Calculated properties

[r2SCAN+U, of the electrons alone, at long wavelengths] β′-MoO3 (P21/c): birefringence = 0.463, refractive index = 2.330; vs observed: MoO3 (Pnma): refractive index = 2.3
[HSE06, of the electrons alone, at long wavelengths] Hg₂O₄Si (No. 62): birefringence = 0.126, refractive index = 1.902; vs observed: Hg2O4Si (phase not stated): refractive index = 1.95 (at 589 nm, greatest principal value)
[r2SCAN, of the electrons alone, at long wavelengths] H₆Na₂O₆Zr (No. 147): birefringence = 0.068, refractive index = 1.628
[HSE06, of the electrons alone, at long wavelengths] Lu₂MoO₆ (No. 15): birefringence = 0.073, refractive index = 2.038
[r2SCAN, of the electrons alone, at long wavelengths] Ca3Ge9B36C (R3m): birefringence = 0.057, refractive index = 2.982
[r2SCAN, of the electrons alone, at long wavelengths] NaS₂Sb (No. 12): birefringence = 3.450, refractive index = 4.125
[r2SCAN, of the electrons alone, at long wavelengths] Cu₃Se₃Y (No. 148): birefringence = 0.189, refractive index = 3.136
[HSEsol, of the electrons alone, at long wavelengths] ordered Mg₀.₅Zn₀.₅S (No. 115): birefringence = 0.025, refractive index = 2.117
[HSE06, on the structure from r2SCAN, of the electrons alone, at long wavelengths] O₆PaV₃ (No. 146): birefringence = 1.027, refractive index = 2.860
[r2SCANh, of the electrons alone, at long wavelengths] La₃O₃Sb (No. 12): birefringence = 0.520, refractive index = 2.717
[r2SCAN, of the electrons alone, at long wavelengths] huntite (C₄CaMg₃O₁₂): birefringence = 0.167, refractive index = 1.625; vs observed: refractive index = 1.615 (huntite, at 589 nm, single value for anisotropic crystal)
[HSEsol, of the electrons alone, at long wavelengths] O₄Sn₃Sr (No. 190): birefringence = 0.109, refractive index = 2.397
[HSE06, on the structure from r2SCAN, of the electrons alone, at long wavelengths] Ca₂O₃V (No. 164): birefringence = 0.036, refractive index = 2.019
[r2SCAN, of the electrons alone, at long wavelengths] O₁₀Sn₂Ti₃ (No. 35): birefringence = 0.187, refractive index = 2.366
[HSE06, on the structure from r2SCAN, of the electrons alone, at long wavelengths] Ga₄MnO₈ (No. 12): birefringence = 0.234, refractive index = 2.043
[r2SCAN0, of the electrons alone, at long wavelengths] Ag₇F₃₁Hf₆ (No. 148): birefringence = 0.005, refractive index = 1.609
[r2SCAN, of the electrons alone, at long wavelengths] orthorhombic CaO₃Zr (No. 62): birefringence = 0.020, refractive index = 2.065; vs observed: refractive index = 2.05 (orthorhombic perovskite, at 589 nm, least principal value)
[B3LYP, of the electrons alone, at long wavelengths] GeS₄Zn₂ (No. 121): birefringence = 0.049, refractive index = 2.259
[r2SCAN, of the electrons alone, at long wavelengths] Ga₃N₃OZn (No. 31): birefringence = 0.043, refractive index = 2.265
[r2SCAN, of the electrons alone, at long wavelengths] InSiSe3 (R-3): birefringence = 0.557, refractive index = 2.764
[HSE06, of the electrons alone, at long wavelengths] O₂SrZn (No. 26): birefringence = 0.060, refractive index = 1.877
[HSE06, of the electrons alone, at long wavelengths] O₄SnSr₂ (No. 138): birefringence = 0.001, refractive index = 1.868
[r2SCANh, of the electrons alone, at long wavelengths] alpha-AgGaO₂ (No. 166): birefringence = 0.100, refractive index = 2.278
[HSE06, of the electrons alone, at long wavelengths] α-O₃SiSr: birefringence = 0.035, refractive index = 1.598; vs observed: refractive index = 1.637 (at 589 nm, greatest principal value, immersion method)